Simulation summary

Calculations on F₆K₂Th (space group P-62m) with r2SCAN+rVV10 yield a shear modulus of 24 GPa and a Young's modulus (Y) of 62 GPa.
With PBE, we obtain for ilmenite-type Cl₃MnNa a total magnetic moment per atom of 0.00 μB per atom.
With r2SCAN+rVV10, we obtain for Cd₃GaSb₃ (space group P2₁/c) an E_f of -0.06 eV per atom.
With AFQMC on cohesion (with the RPA's size correction), we obtain for Be₃P₂ (space group P4₂/nmc) an atomisation energy per atom calculated with AFQMC of 3.87 eV per atom and a fraction of the cohesive energy due to electron correlation of 37 %.
Calculations on SrFeScO4 (space group Pmn21) with r2SCAN+U+rVV10 yield a V/N of 15.4 Å³/atom.
With r2SCAN, we obtain for CoIn₂Sc (space group Cmcm) a shear modulus of 44 GPa and a Young's modulus (Y) of 113 GPa.
Calculations on B₂F₁₀H₂Mg (space group P2₁/c) with r2SCAN+rVV10 yield an E_f of -2.88 eV per atom.
With HSE06, we obtain for antifluorite Mg2Ge (space group Fm-3m) a computed Eg (direct) of 1.75 eV. As measured, it has a smallest direct gap of 1.64 eV (antifluorite, E0 transition at k = 0, tentative assignment, electroreflectance).
Calculations on CaGeF6 (space group R-3) with r2SCAN yield a mass per unit volume of 3.29 g/cm^3, an energy relative to competing phases of -38 meV per atom and a cohesive energy (E_coh) of 4.71 eV per atom.
Calculations on L12 Co₃Ta (space group Pm-3m) with PBEsol yield a total magnetic moment per atom of 0.00 μB per atom.
With r2SCAN, we obtain for CoCs₂I₄ (space group Pnma) a V/N of 47.2 Å³/atom.
With HSE06, we obtain for FNa (space group R3m) a computed bandgap of 8.34 eV. When FNa (Fm-3m) is measured, the optical gap is 10.6 eV (lowest absorption peak).
Calculations on F₇LaZr (space group P2₁/m) with r2SCAN+rVV10 yield a V/N of 12.9 Å³/atom.
With r2SCAN, we obtain for Fe₁₀N₉ (space group P-4m2) a largest local moment of 3.14 μB, a magnetic polarization J of 0.00 T, a modulus of the electron spin polarization P(EF) of 0.0 % and an energy change from FM to the most stable non-FM ordering of -524 meV per magnetic atom.
With HSE06, we obtain for BaFr₄O₁₂U₃ (space group Im-3) a computed Eg (direct) of 4.03 eV.
Calculations on KNiFeF6 (space group P312) with r2SCAN+U yield a mass per unit volume of 3.24 g/cm^3 and an energy relative to competing phases of 20 meV per atom.
Calculations on AuCs (space group P6₃/mmc) with PBE yield a computed Eg (direct) of 2.87 eV.
Calculations on Tb2AuGe6 (space group Amm2) with PBEsol (remark: 4f moments left out) yield a total magnetic moment per atom of 0.00 μB per atom.
With r2SCAN+rVV10, we obtain for CuS₆Ti₂Y (space group R-3) a mass per unit volume of 3.73 g/cm^3, an energy relative to competing phases of 74 meV per atom and a cohesive energy (E_coh) of 5.18 eV per atom.
Calculations on Ag₂Ba₂FeO₂Se₂ (space group I4/mmm) with r2SCAN yield a V/N of 20.3 Å³/atom.
Calculations on Cl₆ThTl₂ (space group P2₁/c) with HSE06 yield a computed bandgap of 5.20 eV.
Calculations on Co₂HNaO₄ (space group P-3m1) with r2SCAN yield a total magnetic moment per atom of 0.00 μB per atom.
With HSE06, we obtain for NiPSc (space group F-43m) a computed Eg (direct) of 1.70 eV.
With r2SCAN, we obtain for AgF₄Xe (space group Pmna) a largest local moment of 0.43 μB, a magnetic polarization J of 0.00 T and an energy change from FM to the most stable non-FM ordering of -67 meV per magnetic atom.